Computed values

1. Ta3Pd2 (I4/mmm): PBEsol+SOC density of states within about 0.2 eV of the Fermi energy 0.701 states/eV per atom
2. ordered Ti0.5Zr0.5TaN2 (Pmm2): MACE-MPA-0 (machine-learned potential) bulk modulus B_0 285 GPa
3. Ba2ScO4 (I4/mmm): vdW-DF2 density of states within about 0.2 eV of the Fermi energy 1.306 states/eV per atom
4. ZrIrPtAu (Pmmm): DFT-PBEsol Debye temperature derived from elastic moduli 331.6 K
5. Rh6SnSb (Fm-3m): DFT (r2SCAN) bulk resistivity at room temperature 31.3 μΩ cm
6. CdSc2InN (P4/mmm): DFT-PBEsol bulk modulus B_0 100 GPa
7. ZrTi2ZnIn2 (I4/mmm): PET-OMat-S (machine-learned potential) ΔH_f -0.21 eV atom⁻¹
8. Hf3InB (Pm-3m): PET-MAD-S 1.6 (machine-learned potential) bulk modulus B_0 126 GPa
9. ZrO2 (Pbca): HISS computed direct band gap 6.314 eV; vs experimental value: ZrO2 (monoclinic, P21/c): smallest direct gap = 5.3 eV (electron energy loss spectroscopy)
10. In3PSb2 (P3m1): DFT-PBEsol (remark: without LO-TO splitting) maximum zone-center phonon frequency (no LO-TO splitting) 292 1/cm
11. Te2Se (R3m), ε_biax = +2.4% in the (0001) plane, all other strains zero: evGW@r2SCAN computed direct band gap 0.900 eV
12. Ba2LaTaO6 (C2/m), ε_biax = -3% in the (001) plane: vdW-DF2 total energy per atom referenced to zero strain 18.03 meV atom⁻¹, mean biaxial stress (tension positive) -5.652 GPa
13. InBiO2 (P6_3/mmc), ε_biax = -1.2% in the (11-20) plane: hybrid DFT (HSE06) density of states within about 0.2 eV of the Fermi energy 0.129 states/eV per atom, total energy per atom referenced to zero strain 3.755 meV atom⁻¹, mean biaxial stress (tension positive) -3.034 GPa
14. NbWSi2C4 (P3m1): DFT (r2SCAN) length of lattice vector a 3.146 Å, length of lattice vector c 11.06 Å, D_calc 6.673 g/cm³, average distance from each atom to its closest neighbor 1.938 Å
15. CsHS3 (P2_1): DFT (r2SCAN) lowest optical phonon frequency at Γ (imaginary shown as negative) 23.82 1/cm, mean high-frequency relative permittivity 3.374, direction-averaged n(0) 1.837
16. ordered Ga0.25Al0.75N (P-43m), ε_biax = +0.75% in the (111) plane: hybrid DFT (HSE06) computed direct band gap 4.589 eV; vs experimental value: Ga0.25Al0.75N (alloy, wurtzite, P63mc): band gap = 5.25 eV (film, 300 K, deep-UV photoluminescence)